Computed values

Calculations on Zr3V3C4 in P3m1 with DFT-PBEsol yield a magnetic moment of 0.2 μB/atom.
With SCAN, we obtain for ordered GeSe0.75Te0.25 in Pm a hole mass (harmonic mean over directions) of 0.374 m_e.
With MACE-MPA-0 (machine-learned potential), we obtain for W2ReO9 in P-3m1 a bulk modulus of 204 GPa.
Calculations on gamma-Si3N4 in Fd-3m (+1% biaxial strain in the (001) plane) with DFT-PBEsol yield a calculated smallest direct gap of 3.140 eV. As measured, unstrained Si3N4 (Fd-3m) has a band gap of 5.05 eV.
With DFT-PBEsol, we obtain for a sheet of Bi2Te2Se (+2% biaxial strain in its plane) a calculated band gap of 0.7 eV.
With PET-OMat-S (machine-learned potential), we obtain for Ca4ZnO5 in I4/mmm (uniaxial strain ε = -0.8% along [001]) a volume of 13 Å³/atom.
With DFT-PBEsol, we obtain for a sheet of HfZrSnSe6 (+1.5% biaxial strain in its plane) an ionization potential of 5.9 eV.
Calculations on ordered Sn0.2Si0.8C in Cm (uniaxial strain ε = -0.5% along [010]) with GFN1-xTB (tight binding) yield an electron effective mass of 0.42 m_e.
Calculations on MgCu2-type CaAl2 with CHGNet 0.3.0 (machine-learned potential) yield a volume of 21 Å³/atom. In the lab, CaAl2 (Fd-3m) shows a volume of 21.49 Å³/atom (diffraction).
Calculations on rutile hafnium oxide in P4_2/mnm (biaxially strained by +3.6% in the (001) plane, cell otherwise fixed) with DFT-PBE yield a mean distance to the nearest neighbour of 2.119 Å, a shortest distance from Hf to its first shell of neighbours of 2.119 Å and a longest distance from Hf to its first shell of neighbours of 2.185 Å.
Calculations on ScBi2AlO6 in R3 with MACE-MPA-0 (machine-learned potential) yield a formation energy of -2.4 eV/atom.
Calculations on ordered AlP0.75As0.25 in Amm2 with r²SCAN+D4 yield an electron effective mass of 0.31 m_e.
Calculations on rock-salt yttrium nitride (under biaxial strain of -0.8% in the (001) plane) with DFT-PBEsol yield a volume of 14 Å³/atom. Experiment gives unstrained YN (Fm-3m) a volume of 14.65 Å³/atom (diffraction).
With DFT-PBE, we obtain for PbCaZrNbO6 in F-43m a formation energy of -2.6 eV/atom.
With DFT-PBEsol, we obtain for BaTiO2Te in I4mm a calculated band gap of 0.0 eV.
With DFT (LDA), we obtain for SnMoS2Se2 in P-6m2 (+2% biaxial strain in the (0001) plane) a volume of 21 Å³/atom.
With DFT-r2SCAN, we obtain for La2FeAlO6 in P4/mmm (remark: doubtful) a magnetic moment of 0.3 μB/atom.
With DFT-PBEsol, we obtain for Ag2TaNbO6 in R3 (under biaxial strain of +2% in the (0001) plane) an electron effective mass of 0.71 m_e.
Calculations on MnPtNi2 in C2/m with DFT-PBE yield a volume of 13 Å³/atom.
Calculations on Zr5C2N3 in R-3m (under biaxial strain of -2.25% in the (0001) plane) with MS2 yield a density of states within about 0.2 eV of the Fermi level of 0.252 states/eV per atom.
Calculations on 4H-tin disulfide with DFT-HSE06 yield a calculated smallest direct gap of 2.270 eV. Experimentally, SnS2 (P-3m1) has a smallest direct gap of 2.88 eV (optical measurement).
Calculations on CrMoN2 in P-3m1 (P-3m1 site ordering, fraction of unlike pairs = 12%) with DFT-PBEsol yield a density of states within about 0.4 eV of the Fermi level of 0.592 states/eV per atom.
Calculations on titanium orthosilicate in Cmmm (biaxially strained by +1.6% in the (010) plane, cell otherwise fixed) with DFT-PBE (remark: without LO-TO splitting) yield a highest zone-center phonon of 801 cm-1.
With revPBE, we obtain for PdAuSn8 in C222 a formation energy of -0.1 eV/atom.